Simulation summary

CuGaGeTe4 [#82]; r2SCAN+rVV10; total magnetic moment per atom 0.00 μB per atom
Al4CdMnSe8 [#81]; r2SCAN+rVV10 (remark: without scattering by spins); BTE-calculated LTC along the a axis at 300 K using r2SCAN 4.60 W/(m·K); phonon thermal conductivity along b at 300 K from r²SCAN Boltzmann transport calculations 4.60 W/(m·K); lattice thermal conductivity along the c axis at 300 K (BTE, r2SCAN) 4.81 W/(m·K); lattice contribution to the thermal conductivity at 300 K (directional average, single isotope per element, r2SCAN + BTE) 4.76 W/(m·K); r2SCAN-BTE phonon thermal conductivity at 300 K, maximised over all directions 4.81 W/(m·K)
ScCoRu [Imma], start: PBEsol; G₀W₀@PBEsol; excited-electron lifetime at 2 eV from one-shot GW on top of PBEsol 5.8 fs; electron inelastic mean free path at 2 eV (G0W0 on top of PBEsol) 1.3 nm; τ_h at 2 eV (G₀W₀, PBEsol starting point) 2.6 fs; inelastic mean free path λ_h for holes at 2 eV from one-shot GW with a PBEsol starting point 0.7 nm; electron inelastic mean free path at 5 eV (G0W0 on top of PBEsol) 0.5 nm
CeO3Sr [#62]; HSE06, with a core hole and no reference; average O 1s core-electron binding energy (CEBE) computed with a core hole in HSE06 525.68 eV
I3OSc2 [#12]; r2SCAN+rVV10; V/N 28.9 Å^3/atom
GaO6TlZn3 [#160]; DFT-r2SCAN; elastic shear modulus 46 GPa; elastic modulus (E) 127 GPa
AsSc2Te [#194], spin-orbit: if heavy; the Boltzmann equation for a metal (r2SCAN, scaled by Ziman's formula, with PBEsol's spin-orbit correction); phonon contribution to the resistivity at 77 K from Ziman's formula with the r2SCAN functional and any spin-orbit coupling (SOC) correction 3.27 μΩ-cm
GaHg3Mg4 [#123]; r2SCAN+rVV10; V/N 19.8 Å^3/atom
Al2AsBi [#122]; Boltzmann equation in r2SCAN+rVV10; wave-like tunneling fraction of the lattice thermal conductivity at 300 K from the Boltzmann transport equation with r2SCAN 0.51 %; κ_L anisotropy (max/min) at 300 K from the r²SCAN phonon BTE 1.18; worst-direction phonon thermal conductivity k_ph at 300 K (Boltzmann transport, r2SCAN) 17.16 W/(m·K); mean phonon Γ/ω at 300 K (r2SCAN BTE) 0.36 %; orientation-averaged phonon thermal conductivity at 300 K from r²SCAN Boltzmann transport calculations 19.25 W/(m·K)
Cu2MgSiSe4 [Pmn21], (010) surface; DFT-r2SCAN; surface energy γ 0.21 J/m2
zincospiroffite (O8Te3Zn2); PBE0; calculated band gap E_g 5.57 eV; vs lab value: band gap = 3.75 eV (single crystal, optical absorption)
Si4Ti5 [#92]; r2SCAN, at 300 K with vibrations; r2SCAN volume at 300 K including vibrational effects 15.24 Å^3/atom